First-principles data

NaCu2O2 [Pnma] by r2SCAN meta-GGA -> V/N 11.8 Å³ per atom
dizirconium silicide [I4/mcm] by r2SCAN meta-GGA -> V/N 19.4 Å³ per atom [observed: volume 19.39 Å³/atom (diffraction)]
Ca$_{2}$AgGa$_{7}$ [P$\bar{4}$m2] by r2SCAN meta-GGA -> V/N 19.8 Å³ per atom
CaRhBi2 [P4/nmm] by r2SCAN meta-GGA -> V/N 25.9 Å³ per atom
MgNb3N4 [Cmmm] by r2SCAN meta-GGA -> V/N 10.5 Å³ per atom
Ba$_{2}$IrGa [R3m] by r2SCAN+rVV10 -> V/N 36.2 Å³ per atom
LaTiTaO6 [Pna21] by r2SCAN meta-GGA -> V/N 12.6 Å³ per atom
Na$_{2}$PdP [Cmcm] by r2SCAN+rVV10 -> V/N 19.8 Å³ per atom
Mg$_{3}$ZnO$_{4}$ [Pm$\bar{3}$m] by r2SCAN meta-GGA -> V/N 9.4 Å³ per atom
Bi$_{2}$Te [P$\bar{3}$m1] by optB86b-vdW -> V/N 35.0 Å³ per atom
MgTaIr2 [I4/mmm] by r2SCAN meta-GGA -> V/N 15.4 Å³ per atom
Cu2SnSeS2 [Cmc21] by HSE06 hybrid DFT -> V/N 21.4 Å³ per atom
CdBe$_{3}$S$_{4}$ [R3m] by HSE06 hybrid DFT -> V/N 16.7 Å³ per atom
AgCu$_{2}$PS$_{4}$ [Pmn2$_{1}$] by r2SCAN meta-GGA -> V/N 18.5 Å³ per atom
Ti3Pt2Zn [P-3m1] by r2SCAN meta-GGA -> V/N 15.7 Å³ per atom
SrH$_{2}$Cl$_{4}$ [Fdd2] by r2SCAN meta-GGA -> V/N 25.9 Å³ per atom
K2Ti12O25 [P1] by HSE06 hybrid DFT -> V/N 12.6 Å³ per atom
Mg3WO6 [R-3] by r2SCAN+U -> V/N 10.9 Å³ per atom
ScInSe$_{2}$ [R$\bar{3}$m] by r2SCAN meta-GGA -> V/N 25.5 Å³ per atom
BeSe [P63/mmc] by r2SCAN+rVV10 -> V/N 14.7 Å³ per atom
Al$_{2}$C$_{4}$As$_{2}$N$_{2}$H$_{16}$S$_{7}$ [C2/c] by r2SCAN+rVV10 -> V/N 12.9 Å³ per atom
Ti$_{2}$Ta$_{3}$B$_{6}$ [Cmmm] by r2SCAN meta-GGA -> V/N 10.3 Å³ per atom
V3Cr2B6 [Cmmm] by DFT (PBEsol) -> V/N 8.2 Å³ per atom
hexagonal YGaO$_{3}$ [P6$_{3}$cm] by HSE06 hybrid DFT -> V/N 12.2 Å³ per atom
kesterite Ag2ZnGeS4 by r2SCAN meta-GGA -> V/N 21.5 Å³ per atom
SbAsSe3 [Pnma] by HSE06+D3 -> V/N 24.1 Å³ per atom
Mg$_{7}$Au$_{2}$In [P4/mmm] by r2SCAN+rVV10 -> V/N 20.5 Å³ per atom
Pr3TbO6 [R-3] by r2SCAN meta-GGA -> V/N 17.2 Å³ per atom
Y3Sc2Ga3O12 [Ia-3d] by r2SCAN meta-GGA -> V/N 12.2 Å³ per atom
BaMg$_{2}$O$_{3}$ [Cmc2$_{1}$] by r2SCAN meta-GGA -> V/N 15.1 Å³ per atom
Ti$_{3}$SnO$_{8}$ [P2] by HSE06 hybrid DFT -> V/N 10.5 Å³ per atom
Ga$_{3}$AlP$_{4}$ [I$\bar{4}$2m] by r2SCAN+rVV10 -> V/N 20.2 Å³ per atom